Within DFT-HSE06, rhombohedral Hg1 In1 P1 Te1 (space group No. 160) is found to have an atomic volume of 30.0 A^3/atom.

Within DFT-HSE06, orthorhombic Al1 Mg1 Ru1 (space group No. 47) (remark: doubtful) is found to have an atomic volume of 18.2 A^3/atom.

orthorhombic Mo1 Nb3 Ru2 (space group No. 65) was studied in HISS, where its atomic volume equals 15.7 A^3/atom.

Within DFT-PBEsol, hexagonal Cu1 Lu1 O2 (space group No. 194) ((10-10) plane strained biaxially by -0.5%) is found to have an atomic volume of 14.2 A^3/atom.

Within DFT-PBEsol, BaSn2Te3 (space group C2/c) is found to have an atomic volume of 37.7 A^3/atom.

Within PBEsol+D3, MgHg5Se4Te2 (space group P3m1) is found to have an atomic volume of 28.9 A^3/atom.

trigonal As1 S2 Y3 (space group No. 164) was studied in DFT-PBEsol, where its atomic volume equals 21.5 A^3/atom.

orthorhombic ordered Sr₀.₅Ca₀.₅Au (space group No. 38) was studied in BEEF-vdW, where its atomic volume equals 29.0 A^3/atom.

CdI2-type SiS₂ ((0001) plane strained biaxially by -1.5%) was studied in BEEF-vdW, where its atomic volume equals 19.1 A^3/atom. Experiment gives unstrained SiS2 (I-42d) a volume of 21.34 Å³/atom (diffraction).

tetragonal Ge1 O4 Zr1 (space group No. 141) ((001) plane strained biaxially by -0.5%) was studied in DFT-r2SCAN, where its atomic volume equals 11.7 A^3/atom. When unstrained Ge1 O4 Zr1 (I41/a) is measured, the volume is 10.41 Å³/atom (diffraction).

Within BEEF-vdW, rhombohedral graphite (C) (space group No. 166) (remark: doubtful: it relaxed to a cell whose proportions differ from the given one's by over 8%) is found to have an atomic volume of 9.6 A^3/atom. In experiments on it, the volume is 8.74 Å³/atom (diffraction).

Within DFT-r2SCAN, Cs4Sn3PbSb4 (space group P3m1) (-2.4% biaxial strain in the (10-10) plane) is found to have an atomic volume of 41.0 A^3/atom.

Sc3PtZn2 (space group P-3m1) was studied in DFT-HSE06, where its atomic volume equals 18.3 A^3/atom.

Au2AgAl (space group P4/mmm) was studied in DFT-HSE06, where its atomic volume equals 16.8 A^3/atom.

Ca2MgSe3 (space group P-3m1) was studied in DFT-r2SCAN, where its atomic volume equals 24.2 A^3/atom.

triclinic As2 Cl2 Hg3 (space group No. 2) was studied in HSE06+D3, where its atomic volume equals 29.6 A^3/atom.

Within r2SCAN+rVV10, tetragonal Cu1 Mn1 Zn6 (space group No. 123) ((001) plane strained biaxially by -2%) is found to have an atomic volume of 13.4 A^3/atom.

Within DFT-r2SCAN, hexagonal Cu3 Sn1 (space group No. 194) ((11-20) plane strained biaxially by +1.5%) is found to have an atomic volume of 14.2 A^3/atom. Experimentally, unstrained Cu3 Sn1 (Cmcm) has a volume of 14.29 Å³/atom (293 K, diffraction).

monoclinic Se4 W1 Zn1 (space group No. 15) was studied in rVV10, where its atomic volume equals 25.9 A^3/atom.

rhombohedral Co1 Mn1 Ni2 (space group No. 166) was studied in DFT-r2SCAN, where its atomic volume equals 11.5 A^3/atom.

tetragonal Ge1 Hf2 (space group No. 140) was studied in MS0, where its atomic volume equals 18.8 A^3/atom.

rhombohedral Hg3 Pb4 S6 Se1 (space group No. 160) (external pressure of 1 GPa) was studied in r2SCAN+rVV10, where its atomic volume equals 30.1 A^3/atom.

tetragonal Au4 Ba1 In1 Zn1 (space group No. 119) was studied in DFT-HSE06, where its atomic volume equals 21.4 A^3/atom.

Within MACE-MPA-0 (machine-learned potential), orthorhombic Rh5 Ta3 (space group No. 65) is found to have an atomic volume of 15.5 A^3/atom.

Within DFT-PBEsol, cubic Rh1 Sn1 Zn1 (space group No. 216) is found to have an atomic volume of 18.4 A^3/atom.

Within MACE-MPA-0 (machine-learned potential), triclinic Mo8 Nb1 Ta1 W2 (space group No. 2) ((100) plane strained biaxially by +2.4%) is found to have an atomic volume of 16.5 A^3/atom.

Within r2SCAN+D3(BJ)-ATM, orthorhombic Al1 O3 Y1 (space group No. 74) is found to have an atomic volume of 10.1 A^3/atom. When Al1 O3 Y1 (P63/mmc) is measured, the volume is 12.34 Å³/atom (diffraction).

Within DFT (LDA), tetragonal Cd2 S4 Se1 Zn3 (space group No. 119) is found to have an atomic volume of 21.2 A^3/atom.

Within BLYP, RuNiZn2 (space group P4/mmm) is found to have an atomic volume of 13.7 A^3/atom.

cubic B1 Cu6 Sn2 (space group No. 225) was studied in DFT-PBEsol, where its atomic volume equals 13.4 A^3/atom.

Within DFT-PBEsol, beta-Al₂TiO₅ (space group No. 63) (-1% [001] uniaxial strain) is found to have an atomic volume of 10.1 A^3/atom.

Within BEEF-vdW, HfZr3O8 (space group P1) is found to have an atomic volume of 12.0 A^3/atom.